When alpha-Ga2O3 (R-3c) (-2.4% biaxial strain in the (10-10) plane) is calculated with GGA-PBEsol (remark: without LO-TO splitting), the highest-frequency Γ mode without LO–TO splitting is 710 cm⁻¹. When Ga2O3 (corundum, R-3c) is measured, the highest zone-centre phonon is 686.7 cm⁻¹ (film, Raman scattering).
We ran rVV10 on TiAs₂O₆Br₂ (P-3) (remark: doubtful: the cells may differ in a second way, such as a distortion that only some of them made, so their differences needn't come from the stated change) and found that its calculated Eg (direct) is 1.443 eV.